First-principles data

compound	space group	system	functional	result	lab value
Ag2In2STe3	C2	at 1.5 GPa	r²SCAN	calculated smallest direct gap 0.667 eV	-
Pb₇SnS₈	Fm3̄m	-	BEEF-vdW	calculated smallest direct gap 0.344 eV	-
ordered Cd₀.₅Mg₀.₅O	P4/mmm	-	M05-2X	calculated smallest direct gap 7.415 eV	-
BeSnPAs	I2₁2₁2₁	-	HSE06	calculated smallest direct gap 1.548 eV	-
Rb₂ZrCl₂I₄	C2/m	+0.5% isotropic strain within the (001) plane	DD-r²SCANH+SOC	calculated smallest direct gap 4.053 eV	-
Ba₂LaNbO₆	I4/m	under uniaxial strain of +1.6% in the [100] direction, other dimensions fixed	HSE06	calculated smallest direct gap 4.646 eV; energy relative to the unstrained cell 2.321 meV/atom; uniaxial stress, positive in tension 2.853 GPa	-
LaZrTaO6	P-31c	-	LDA	calculated smallest direct gap 4.219 eV	-
Li₂HgGeS₂Se₂	C2	-	DD-PBE0	calculated smallest direct gap 2.400 eV	-
CsRbGeCl₄	I4mm	+2% [110] uniaxial strain	HSE06	calculated smallest direct gap 2.318 eV; energy relative to the unstrained cell 0.895 meV/atom; uniaxial stress, positive in tension 0.421 GPa	-
AgScTe₂	P4̄m2	-	LDA	calculated smallest direct gap 1.566 eV	-
Ba₂InAlO₅	Imma	-	LAK	calculated smallest direct gap 2.716 eV	-
AlInGaBAs₄	Pm	external pressure of 6 GPa	vdW-DF-C09	calculated smallest direct gap 0.515 eV	-
WMo₃Se₄Te₄	P3m1	under +2.25% shear between [11̄00] and [112̄0]	OFR2	calculated smallest direct gap 0.500 eV	-
BeZn2O3	Imm2	-	PBEsol	calculated smallest direct gap 1.728 eV	-
ordered Mg₀.₅Zn₀.₅O	P4̄m2	external pressure of 4.5 GPa	QSGW	calculated smallest direct gap 5.696 eV	Mg0.5Zn0.5O (alloy, P63mc): band gap = 4.5 eV (film)
Ag₂AlBS₄	I4̄	-	evGW0@PBEsol	calculated smallest direct gap 3.269 eV	-
HfSnGe₂O₈	Cm	-	HSE06	calculated smallest direct gap 4.754 eV	-
M'-yttrium tantalate	-	under +4.5% shear between [010] and [100]	HSE06	calculated smallest direct gap 6.100 eV; energy relative to the unstrained cell 5.719 meV/atom; shear stress 3.296 GPa	unstrained YTaO4 (C2/c): band gap = 5.0 eV (transmittance)
Ga₇As₆Bi	I4̄m2	-	HISS	calculated smallest direct gap 0.766 eV	-
ordered Sc₀.₆Al₀.₄N	Immm	-	TASK	calculated smallest direct gap 1.991 eV	-
AlB₂PAs₂	Imm2	-2% [010] uniaxial strain	GW (G₀W₀@PBE)	calculated smallest direct gap 1.927 eV	-
zinc sulfide	P3m1	+2.4% isotropic strain within the (0001) plane	HSE06	calculated smallest direct gap 3.166 eV	unstrained ZnS (β, zincblende, F-43m): band gap = 3.84 eV
RbGeAs	P3m1	on the lattice of KGeAs	PBEsol+D3	calculated smallest direct gap 0.388 eV	-
SrLa₂SnO₆	R3̄	-3% [112̄0] uniaxial strain	HSE06	calculated smallest direct gap 5.948 eV	-
AgInTe2	I-42m	+0.5% biaxial strain in the (110) plane	GW (G₀W₀@r²SCAN)	calculated smallest direct gap 1.866 eV	unstrained AgInTe2 (I-42d): smallest direct gap = 1.12 eV (300 K, absorption)
K₂HfI₆	R3̄	-	TASK	calculated smallest direct gap 3.263 eV	-
chalcopyrite copper gallium telluride	-	-1.5% [110] uniaxial strain	DD-PBE0	calculated smallest direct gap 0.866 eV	unstrained CuGaTe2 (chalcopyrite, I-42d): band gap = 1.18 eV
Hf₂N₂O	I4/mmm	-	PBEsol+U	calculated smallest direct gap 2.116 eV	-
KAg2RhF6	R-3	on the lattice of RbAg2RhF6	LDA	calculated smallest direct gap 1.196 eV	-
Al₃PAs₂	I4̄m2	under biaxial strain of +1.6% in the (110) plane, other dimensions fixed	PBEsol0	calculated smallest direct gap 3.191 eV	-
CdInGaSe₂Te₂	C2	under uniaxial strain of +2.4% in the [001] direction, other dimensions fixed	HSE06	calculated smallest direct gap 1.720 eV	-
KCaAs	P4/nmm	-	r²SCAN	calculated smallest direct gap 2.062 eV	-